| compound | space group | expt. | functional | remark | result |
|---|---|---|---|---|---|
| AgO3Pd2 | P-3m1 | - | HSE06 | - | computed lowest direct bandgap 1.25 eV; computed band gap with SOC 0.96 eV; computed direct band gap with SOC 1.24 eV |
| Cs2KRhI6 | Fm-3m | - | HSE06 | - | computed lowest direct bandgap 1.95 eV; computed band gap with SOC 1.76 eV; computed direct band gap with SOC 1.89 eV |
| Ce2LiNiS5 | Cmc2_1 | - | HSE06 | - | computed lowest direct bandgap 0.21 eV |
| Cu2DyErO2Se2 | P4mm | - | HSE06 | 4f levels left out | computed lowest direct bandgap 2.37 eV |
| BiCe2S6Tl3 | C2/m | - | HSE06 | - | computed lowest direct bandgap 2.46 eV |
| F5Na2Zn | Immm | - | HSE06 | - | computed lowest direct bandgap 0.48 eV |
| Ba3PSb | P2_1/c | - | r2SCAN+rVV10 | - | computed lowest direct bandgap 1.03 eV; computed band gap with SOC 0.92 eV |
| C24H20Cl2O2 | P-1 | - | r2SCAN+rVV10 | - | computed lowest direct bandgap 2.82 eV |
| La3AcCu2O8 | P4mm | - | HSE06 | - | computed lowest direct bandgap 2.38 eV |
| AgBaF6Ga | P312 | - | HSE06 | - | computed lowest direct bandgap 4.81 eV; computed band gap with SOC 4.69 eV |
| CsCoCl3·2H2O | Pcca | - | HSE06 | - | computed lowest direct bandgap 4.69 eV |
| ClI2Sc2 | C2/m | - | r2SCAN+rVV10 | - | computed lowest direct bandgap 1.03 eV; computed band gap with SOC 0.62 eV |
| Cl4In2KRb | P2/m | - | HSE06 | - | computed lowest direct bandgap 3.65 eV; computed band gap with SOC 3.53 eV |
| LiMgPSe4 | I-4 | - | r2SCAN+rVV10 | - | computed lowest direct bandgap 2.34 eV |
| BiBr6CuFr2 | Fm-3m | - | HSE06 | - | computed lowest direct bandgap 2.81 eV; computed band gap with SOC 1.34 eV; computed direct band gap with SOC 1.91 eV |
| EuGe2I6 | C2/m | - | HSE06 | - | computed lowest direct bandgap 2.24 eV |
| C10H12ClNO3 | P21 | - | HSE06 | - | computed lowest direct bandgap 4.75 eV; computed band gap with SOC 4.75 eV |
| BaCdCs2I6 | Fm-3m | - | HSE06 | - | computed lowest direct bandgap 3.44 eV; computed band gap with SOC 3.21 eV; computed direct band gap with SOC 3.21 eV |
| Ti3O5 | C2/m | band gap 0.14 eV | HSE06 | - | computed lowest direct bandgap 1.34 eV |
| As2Br2Cs5 | Cmce | - | HSE06 | - | computed lowest direct bandgap 0.72 eV |
| F6GeRa | R-3 | - | HSE06 | - | computed lowest direct bandgap 8.52 eV; computed band gap with SOC 8.53 eV; computed direct band gap with SOC 8.53 eV |
| CuLi8N3 | C2/m | - | HSE06 | - | computed lowest direct bandgap 1.87 eV; computed band gap with SOC 1.40 eV |
| CuF9Hg2Rb3 | C2/m | - | HSE06 | - | computed lowest direct bandgap 2.98 eV; computed band gap with SOC 2.59 eV |
| HgCr(SeO4)2 | C2/m | - | r²SCAN | - | computed lowest direct bandgap 0.72 eV; computed band gap with SOC 0.46 eV |
| NbSbF10 | P-1 | - | HSE06 | - | computed lowest direct bandgap 7.02 eV; computed band gap with SOC 7.02 eV; computed direct band gap with SOC 7.02 eV |
| Sr(OH)Cl·2H2O | P4/nmm | - | HSE06 | - | computed lowest direct bandgap 6.84 eV; computed band gap with SOC 6.83 eV |
| CsKLi2Te2 | P4mm | - | HSE06 | - | computed lowest direct bandgap 3.07 eV; computed band gap with SOC 2.71 eV; computed direct band gap with SOC 2.79 eV |
| MgNa2Te4Th | P2/m | - | HSE06 | - | computed lowest direct bandgap 1.71 eV; computed band gap with SOC 1.50 eV; computed direct band gap with SOC 1.50 eV |
| MnNa2S6Zr2 | C2/m | - | r²SCAN | - | computed lowest direct bandgap 1.28 eV |
| As2CoCu2O8 | P-1 | - | HSE06 | - | computed lowest direct bandgap 3.56 eV |
| δ-B3BiO6 | - | B3BiO6 (C2): band gap 4.55 eV (single crystal) | GW (G0W0 from r2SCAN) | - | computed lowest direct bandgap 6.17 eV; renormalisation factor Z at the valence-band maximum 0.79; quasi-particle pole strength at the conduction band bottom 0.84; computed band gap with SOC 5.02 eV; computed direct band gap with SOC 5.10 eV |
| Br8Mn3Sn | R-3m | - | HSE06 | - | computed lowest direct bandgap 3.56 eV; computed band gap with SOC 3.41 eV |